DFT results

Q: What does DFT-HSE06 give for InScGe2O7 (C2, No. 5) (C2 configuration, 33% heteroatomic pairs) (remark: doubtful: this method may have relaxed the cell to another structure than the given one)?
A: The volume is 13 Å³ per atom.

Task: estimate the DFT-r2SCAN result for Sn3PtS7Te (R3m, No. 160) ([0001] axis strained uniaxially by +3%).
Answer: volume 25 Å³ per atom

Q: What does MS1 give for HP3-silicon(IV) sulfide (at p = 6 GPa)?
A: The volume is 20 Å³ per atom.
Measurements on SiS2 (I-42d) at ambient pressure find a volume of 21.34 Å³/atom (diffraction).

Task: estimate the DFT-HSE06 result for triclinic magnesium pyrovanadate ([010] axis strained uniaxially by -0.5%).
Answer: volume 12 Å³ per atom
Experimentally, unstrained Mg2V2O7 (P-1) has a volume of 12.13 Å³/atom (diffraction).

Task: estimate the DFT-r2SCAN result for Pb6CdSTe6 (R3m, No. 160) ((0001) plane strained biaxially by -0.5%).
Answer: volume 32 Å³ per atom

Q: What does DFT-PBEsol give for the indium manganese gallium chloride InMnGaCl6 (P312, No. 149) (ferromagnetic (10-10) sheets with alternating magnetization)?
A: The volume is 26 Å³ per atom.

Task: estimate the PET-OMat-S (machine-learned potential) result for Sr3SnTe4 (Pmm2).
Answer: volume 37 Å³ per atom

Task: estimate the DFT-HSE06 result for RbNaPo (P4/nmm, No. 129).
Answer: volume 40 Å³ per atom

Task: estimate the HSEsol+SOC result for the Zn-In-Bi compound Zn2InBi2 (I4/mmm, No. 139).
Answer: volume 26 Å³ per atom

Q: What does SCAN+rVV10 give for Li2SrAsP (I4mm, No. 107)?
A: The volume is 19 Å³ per atom.

Task: estimate the DFT-HSE06 result for the calcium palladium oxide CaPdO3 (P6_3/mmc, No. 194).
Answer: volume 13 Å³ per atom

Q: What does optB88-vdW give for Cu3NiSe2S2 (Cmm2, No. 35)?
A: The volume is 19 Å³ per atom.

Q: What does BEEF-vdW give for 3R-TaS2 (R3m) (-1% biaxial strain in the (0001) plane)?
A: The volume is 21 Å³ per atom.
In the lab, unstrained TaS2 (Fmm2) shows a volume of 35.06 Å³/atom (diffraction).

Task: estimate the DFT-PBEsol result for the Cu-Mg compound Cu3Mg (Pm-3m, No. 221).
Answer: volume 13 Å³ per atom

Q: What does DFT-r2SCAN give for the gallium aluminum phosphide GaAl2P3 (P3m1, No. 156) ([0001] axis strained uniaxially by +1.6%)?
A: The volume is 21 Å³ per atom.

Q: What does DFT-HSE06 give for the Nb-Co compound NbCo (Pnma, No. 62)?
A: The volume is 14 Å³ per atom.

Task: estimate the DFT-PBEsol result for the Fe-Au compound FeAu7 (Fm-3m, No. 225).
Answer: volume 17 Å³ per atom

Q: What does DFT-r2SCAN give for the strontium lutetium iron oxide Sr2LuFeO6 (Fm-3m, No. 225) (remark: not the ground state)?
A: The volume is 13 Å³ per atom.

Q: What does DFT-r2SCAN give for the indium carbide In4C3 (R-3m, No. 166)?
A: The volume is 17 Å³ per atom.

Task: estimate the PET-OMat-S (machine-learned potential) result for Fe2Si8As3P5 (P1) (P1 order with 53% unlike pairs).
Answer: volume 17 Å³ per atom

Q: What does SOGGA11 give for the platinum nickel phosphide Pt5NiP (P4/mmm, No. 123)?
A: The volume is 15 Å³ per atom.

Task: estimate the PET-OMat-S (machine-learned potential) result for the Cu-Au-Ga-Bi compound CuAu5Ga2Bi2 (P3m1, No. 156).
Answer: volume 23 Å³ per atom

Q: What does PET-OMat-S (machine-learned potential) give for PdFe2CoNi (P4mm)?
A: The volume is 12 Å³ per atom.

Q: What does PET-OMat-S (machine-learned potential) give for the lithium nickel sulfide LiNiS2 (C2/m, No. 12) (at p = 6 GPa)?
A: The volume is 13 Å³ per atom.

Task: estimate the SevenNet-l3i5 (machine-learned potential) result for Y4AuAsSe2 (P2/m, No. 10) ([010] axis strained uniaxially by +1.6%).
Answer: volume 25 Å³ per atom

Q: What does DFT-r2SCAN give for the V-Ta compound V3Ta5 (P4/mmm, No. 123) ((001) plane strained biaxially by -1%)?
A: The volume is 16 Å³ per atom.

Q: What does DFT-PBEsol give for the scandium titanium nitride Sc3Ti5N8 (R-3m, No. 166) ([1-100] axis strained uniaxially by -2%)?
A: The volume is 10 Å³ per atom.

Task: estimate the rVV10 result for C18H8N4Te2 (C2/m, No. 12) ((001) plane strained biaxially by +1%).
Answer: volume 11 Å³ per atom

Task: estimate the DFT-r2SCAN result for the lead tin titanium oxide Pb2SnTiO6 (P4/mmm, No. 123).
Answer: volume 13 Å³ per atom

Task: estimate the DFT (LDA) result for the indium gallium magnesium oxide InGaMgO4 (R3m, No. 160) ((0001) plane strained biaxially by +1.6%).
Answer: volume 12 Å³ per atom

Task: estimate the MACE-MPA-0 (machine-learned potential) result for W6SnPb (Pm-3).
Answer: volume 17 Å³ per atom

Task: estimate the DFT-PBEsol result for Cd2Zn3Se3Te2 (R3m).
Answer: volume 27 Å³ per atom